Simulation summary

Task: estimate the DFT-r2SCAN result for TiGe2N4 (space group P-3m1) (NSP calculation).
Answer: volume 11.5 Å³/atom

Task: estimate the r2SCAN+rVV10 result for ZrPb3O5 (space group I4mm).
Answer: volume 17.6 Å³/atom

Task: estimate the r2SCAN+rVV10 result for AlScMgS4 (space group Pnma) (NSP calculation).
Answer: volume 20.5 Å³/atom

Task: estimate the DFT-r2SCAN result for MgCo (space group P4/mmm).
Answer: volume 15.5 Å³/atom
Experiment gives MgCo (Fd-3m) a volume of 15.57 Å³/atom (diffraction).

Q: What does DFT-r2SCAN give for IrAuO4 (space group P2/m)?
A: The volume is 12.9 Å³/atom.

Q: What does r2SCAN+rVV10 give for BiAuO(SO4) (space group Pbca)?
A: The volume is 15.7 Å³/atom.

Task: estimate the r2SCAN+rVV10 result for PbO (space group Ibam).
Answer: volume 19.3 Å³/atom
Experimentally, PbO (P4/nmm) has a volume of 19.64 Å³/atom (2 K, diffraction).

Q: What does r2SCAN+rVV10 give for ZrO4C (space group P-1)?
A: The volume is 12.9 Å³/atom.

Q: What does r2SCAN+rVV10 give for AuNbSbTe4 (space group C2/m)?
A: The volume is 29.1 Å³/atom.

Q: What does r2SCAN+U give for Zn2GaMoO5 (space group P63/mmc)?
A: The volume is 11.5 Å³/atom.

Q: What does HSE06+D3 give for PdTe2O5 (space group P-42_1m)?
A: The volume is 15.5 Å³/atom.

Q: What does DFT-r2SCAN give for SnBaSb2S6 (space group P2_1/m)?
A: The volume is 24.5 Å³/atom.

Task: estimate the HSE06+D3 result for Co2La2S5 (space group Pnma).
Answer: volume 20.5 Å³/atom

Task: estimate the r2SCAN+rVV10 result for InCd2AgS4 (space group Cmmm).
Answer: volume 19.8 Å³/atom

Q: What does DFT-PBEsol give for PdLa2Ge2 (space group I4_1/amd)?
A: The volume is 23.9 Å³/atom.

Task: estimate the DFT-r2SCAN result for Ta2In2O5 (space group C2/m).
Answer: volume 21.5 Å³/atom

Task: estimate the DFT-HSE06 result for V11NiO18 (space group P1).
Answer: volume 10.0 Å³/atom

Task: estimate the DFT-r2SCAN result for Hg2Pt3Se2 (space group R-3m).
Answer: volume 20.4 Å³/atom

Task: estimate the r2SCAN+rVV10 result for InAg2As (space group Pmm2) (NSP calculation).
Answer: volume 22.6 Å³/atom

Task: estimate the DFT-r2SCAN result for Re2MoNaO6 (space group P-1) (NSP calculation).
Answer: volume 11.7 Å³/atom

Q: What does DFT-r2SCAN give for Ga2PtCaO5 (space group P2/m)?
A: The volume is 11.6 Å³/atom.

Q: What does DFT-r2SCAN give for GaAgAu2 (space group Pmc2_1)?
A: The volume is 17.7 Å³/atom.

Task: estimate the DFT-r2SCAN result for RuAcO3 (space group Pm-3m).
Answer: volume 12.9 Å³/atom

Q: What does DFT-r2SCAN give for RhCo3Si2 (space group Pmn2_1)?
A: The volume is 11.3 Å³/atom.

Q: What does DFT-r2SCAN give for Al2MnGe2 (space group P-3m1)?
A: The volume is 18.8 Å³/atom.

Q: What does DFT-r2SCAN give for Li3Be2PO4F4 (space group I-4)?
A: The volume is 10.0 Å³/atom.

Q: What does DFT-r2SCAN give for Zr2Hf6C (space group P-3m1) (NSP calculation)?
A: The volume is 20.6 Å³/atom.

Q: What does r2SCAN+rVV10 give for Ta3Sb4 (space group P63/m)?
A: The volume is 25.6 Å³/atom.

Task: estimate the DFT-r2SCAN result for Re2Mo4TiSe8 (space group P-1).
Answer: volume 21.0 Å³/atom

Task: estimate the DFT-r2SCAN result for Ta3FeN6 (space group Pcca).
Answer: volume 11.4 Å³/atom

Q: What does r2SCAN+U give for Co3Fe7SbO16 (space group P63mc)?
A: The volume is 11.0 Å³/atom.

Task: estimate the r2SCAN+rVV10 result for Au3YS3 (space group Fddd).
Answer: volume 22.4 Å³/atom